r²SCAN gives SiGe (space group Imm2) (-1.5% biaxial strain parallel to (001)) an energy relative to the unstrained cell of 5.344 meV/atom and a mean in-plane stress, positive in tension of -2.550 GPa. GGA-PBEsol gives CaCdAsI (space group Pmm2) a formation energy of -0.72 eV/atom. GGA-PBEsol gives a sheet of ZrAsBr (-1.2% uniaxial strain in its plane, at right angles to a shortest lattice vector) (remark: doubtful) an electron affinity of 3.59 eV. GGA-PBEsol predicts that AlMn<sub>2</sub>As (space group P2<sub>1</sub>) (remark: doubtful: it includes the strain energy of another functional's geometry) has a formation energy of -0.22 eV/atom. r²SCAN gives cubic double perovskite TaPb<sub>2</sub>ScO<sub>6</sub> a volume of 13.4 Å³/atom. WC predicts that NiCo (space group P6<sub>3</sub>/mmc) (fixed CoCu cell) has a density of states within about 0.2 eV of the Fermi level of 1.115 states/eV per atom, a mean Fermi velocity of 3.155 10⁵ m/s, a spin polarisation near the Fermi level of -70.97 % and a largest spin moment on one atom of 1.775 μB. Experiment gives unstrained NiCo (Fm-3m) an ordered moment of 1.8 μB (for Co, neutron diffraction). r2SCAN+D3(BJ) predicts that TiWS<sub>3</sub>Se (space group P3m1) has a calculated band gap of 0.00 eV. GGA-PBEsol predicts that PdCoSi2 (space group Pmc21) (remark: doubtful: it includes the strain energy of another functional's geometry) has a formation energy of -0.62 eV/atom. GFN1-xTB (tight binding) gives AlB4P5 (space group Cm) a hole mass (harmonic mean over directions) of 0.262 m_e. r²SCAN gives ScFeBi<sub>2</sub>O<sub>6</sub> (space group R3) (fixed Bi<sub>2</sub>FeAlO<sub>6</sub> cell) a calculated band gap of 1.51 eV. GGA-PBEsol predicts that Zr3C2 (space group P63/mmc) (at 8 GPa) has a volume of 14.6 Å³/atom. GGA-PBE predicts that GaNiPdCu (space group F-43m) has a density of states within about 0.2 eV of the Fermi level of 0.543 states/eV per atom and a mean Fermi velocity of 5.531 10⁵ m/s. GGA-PBEsol gives Pb2ZrTiO6 (space group P4/mmm) a lowest optical phonon at the zone centre (negative if imaginary) of -208.7 cm⁻¹. AM05 predicts that V<sub>4</sub>TaHf (space group R-3m) has a calculated band gap of 0.00 eV. PET-OMat-S (machine-learned potential) predicts that Ta<sub>5</sub>HfC<sub>6</sub> (space group P-3m1) (remark: without LO-TO splitting) has a highest zone-center phonon frequency of 675 cm-1. GGA-PBE predicts that ZnMg<sub>3</sub>O<sub>4</sub> (space group P4/mmm) (-3.6% strain along [001], no Poisson relaxation) has an energy relative to the unstrained cell of 12.36 meV/atom and a uniaxial stress, positive in tension of -11.73 GPa. GGA-PBE predicts that cubic STO (+0.8% biaxial strain parallel to (001)) has a volume of 12.4 Å³/atom. In experiments on unstrained SrTiO3 (Pm-3m), the volume is 11.91 Å³/atom (diffraction). PET-OMAD-S (machine-learned potential) predicts that TiB<sub>12</sub>C<sub>2</sub> (space group R-3m) has a volume of 7.6 Å³/atom. PBE+D3(BJ) predicts that GaAl2N3 (space group P3m1) has a volume of 11.0 Å³/atom. GW (G₀W₀@PBE) predicts that Ti<sub>2</sub>N<sub>2</sub>O (space group Cmc2<sub>1</sub>) (ε_[100] = -1.5%, uniaxial) has a calculated band gap of 3.41 eV. PET-OMat-S+D3(BJ) (machine-learned potential) gives a 2D sheet of Ga<sub>2</sub>TeSe (remark: without LO-TO splitting) a highest zone-center phonon frequency of 288 cm-1. PET-OMat-S (machine-learned potential) gives NbTi3Si4 (space group Pmmm) a bulk modulus of 138 GPa. GGA-PBEsol gives NiPtCoFe (space group Pmm2) (ε_[010] = -0.8%, uniaxial) a calculated band gap of 0.00 eV. optB86b-vdW predicts that a 2D sheet of SnS (tin(II) sulfide) has an ionization energy of 4.67 eV. GGA-PBEsol gives Cu<sub>2</sub>HfSc (space group P4/mmm) (ε_[100] = -0.5%, uniaxial) a volume of 16.5 Å³/atom. r²SCAN predicts that Ti<sub>4</sub>Hf<sub>2</sub>C<sub>3</sub>N<sub>3</sub> (space group Cm) has a density of states within about 0.4 eV of the Fermi level of 0.298 states/eV per atom. GGA-PBEsol predicts that a 2D sheet of VSeTe (uniaxial ΔL/L<sub>0</sub> = +3% along the in-plane direction orthogonal to a shortest lattice vector) has a net magnetic moment of 0.30 μB/atom. PBE+D3(BJ) gives Re<sub>2</sub>Mo<sub>2</sub>S<sub>7</sub>Se (space group P3m1) (+1.5% biaxial strain parallel to (0001)) a strain normal to the (0001) plane of -0.875 %. GGA-PBE gives 4H-SiC (space group P63mc) (-0.75% biaxial strain in the (0001) plane) a volume of 10.4 Å³/atom. In experiments on unstrained SiC (R3m), the volume is 10.34 Å³/atom (diffraction). GGA-PBE predicts that PbFBr (space group P4/nmm) has a mean electron effective mass of 0.46 m_e. GGA-PBEsol gives Mg<sub>4</sub>S<sub>3</sub>Te (space group Cm) a calculated band gap of 1.82 eV. GGA-PBE predicts that AuAgCl<sub>2</sub> (space group R-3m) has a formation energy of -0.11 eV/atom.